{"formula": "B2 RhGa", "sg": "Pm3̄m", "xc": "PET-OMat (a learned potential that was trained on PBE), at its own relaxed structure and not DFT's", "heat of formation [eV atom⁻¹]": -0.66, "measured": "formation enthalpy -146.4 kJ/mol (powder, high-temperature direct synthesis calorimetry)"}
{"formula": "alpha-GeTe", "sg": "R3m", "xc": "SCAN", "cell parameter a [Å]": 4.180, "unit cell dimension c [Å]": 10.534, "measured": "a = 4.163 Å (powder X-ray diffraction)"}
{"formula": "n = 2 Ruddlesden–Popper Sr₃Ti₂O₇", "xc": "PBE0", "heat of formation [eV atom⁻¹]": -3.24}
{"formula": "rock-salt PbSe", "sg": "Fm-3m", "xc": "r2SCANh", "cell parameter a [Å]": 6.167, "measured": "a = 6.14 Å (cubic)"}
{"formula": "Cs₂CuCl₄", "sg": "Pnma", "xc": "r2SCANh", "spin moment per Cu atom [μB]": 0.64}
{"formula": "Cs₂AgF₄", "sg": "Cmce", "xc": "optB86b-vdW", "heat of formation [eV atom⁻¹]": -2.24}
{"formula": "half-Heusler HfCoSb", "xc": "PBEsol", "isotropic shear modulus [GPa]": 89.8, "isotropic modulus of elasticity E [GPa]": 226, "ν_iso": 0.258, "elastic modulus C11 [GPa]": 300, "elastic modulus C12 [GPa]": 83.4, "elastic modulus C13 [GPa]": 83.4, "measured": "Young's modulus 192 GPa (half-Heusler, polycrystal, spark plasma sintered, PEM)"}
{"formula": "Sr₂SnSe₅", "sg": "P2₁2₁2", "case": "structure from r2SCAN with the rVV10 vdW correction", "xc": "mBJ", "calculated band-gap energy [eV]": 1.52}
{"formula": "K₂Mg(CO₃)₂", "sg": "R3̄m", "xc": "r2SCAN+rVV10", "energy of cohesion [eV atom⁻¹]": 5.40}
{"formula": "spinel CoCr2O4", "sg": "Fd-3m", "xc": "revPBE", "spin moment per Co atom [μB]": 2.27, "spin moment per Cr atom [μB]": 2.39}
{"formula": "AuCu3-type LuPd₃", "xc": "PBEsol", "heat of formation [eV atom⁻¹]": -0.89}
{"formula": "zinc-blende GaSb", "xc": "B3LYP", "calculated smallest direct gap [eV]": 0.37, "measured": "band gap 0.81 eV (zincblende, 4 K)"}
{"formula": "lead hexaferrite (PbFe₁₂O₁₉)", "case": "at the r2SCAN+U geometry", "xc": "TASK", "calculated band-gap energy [eV]": 1.73, "measured": "band gap 2.3 eV"}
{"formula": "strontianite (SrCO₃)", "sg": "Pnma", "xc": "PBE", "cell parameter a [Å]": 6.143, "unit cell dimension c [Å]": 8.486, "measured": "a = 6.027, b = 5.107, c = 8.414 Å (diffraction, on the paper's own axes)"}
{"formula": "GdPd₃", "sg": "Pm3̄m", "xc": "r2SCANh", "cell parameter a [Å]": 4.110, "measured": "a = 4.092 Å (cubic AuCu3 type, 300 K, powder X-ray diffraction)"}
{"formula": "rock-salt SrTe", "sg": "Fm-3m", "xc": "revPBE", "heat of formation [eV atom⁻¹]": -1.74}
{"formula": "Pd₃P₂S₈", "sg": "P3̄m1", "xc": "r²SCAN", "cell parameter a [Å]": 7.055, "unit cell dimension c [Å]": 7.317, "measured": "a = 6.836, c = 7.239 Å (trigonal, single crystal)"}
{"formula": "Fe₂B₂O₅", "sg": "P1̄", "case": "at the r2SCAN+U geometry", "xc": "PBEsol with its own U and V", "spin moment per Fe atom [μB]": 3.42}
{"formula": "Pb₄Ga₄GeS₁₂", "sg": "P4̄2₁c", "xc": "HSE06", "calculated smallest direct gap [eV]": 3.33, "measured": "band gap 2.28 eV (optical absorption edge)"}
{"formula": "crednerite CuMnO₂", "xc": "r2SCAN+D4", "heat of formation [eV atom⁻¹]": -1.56}
{"formula": "shandite Co₃Sn₂S₂", "xc": "r2SCANh", "magnetization M [μB per atom]": 0.43, "measured": "saturation moment per atom 0.1314 μB (single crystal, magnetisation)"}
{"formula": "Cs2CuNbSe4", "sg": "Fddd", "xc": "r²SCAN", "volume per atom [A^3/atom]": 34.4, "measured": "volume 33.39 Å³/atom (293 K, diffraction)"}
{"formula": "orthorhombic HoCoO₃", "xc": "BEEF-vdW", "cell parameter a [Å]": 5.519, "b-axis lattice constant [Å]": 7.413, "unit cell dimension c [Å]": 5.163, "measured": "a = 5.416, b = 7.375, c = 5.144 Å (diffraction, on the paper's own axes)"}
{"formula": "empressite (AgTe)", "case": "structure from r2SCAN with the rVV10 vdW correction", "xc": "G0W0 from r2SCAN", "calculated smallest direct gap [eV]": 0.80, "measured": "band gap 0.73 eV (orthorhombic)"}